Calculated properties

compound; space group; lab value; method; result
TaBeB₂ (tantalum beryllium boride); Cmcm; -; DFT (r2SCAN); "calculated density 10.02 g/cc; atomization energy per atom 6.56 eV/atom; Fermi-level density of states 0.27 per eV per atom"
Rb₂K₄S₃ (rubidium potassium sulfide); Amm2; -; hybrid DFT (HSE06); calculated energy gap 3.1 eV
KLa₂I₅ (potassium lanthanum iodide); I4/mcm; -; HSE06+D3; "calculated direct gap Eg^dir 0.77 eV; calculated density 5.65 g/cc"
γ-MgAgSb; -; MgAgSb (I-4c2): Young's modulus = 55 GPa (polycrystal, nanostructure, indentation); r2SCAN+rVV10; "shear elastic modulus 19 GPa; Young modulus 51 GPa"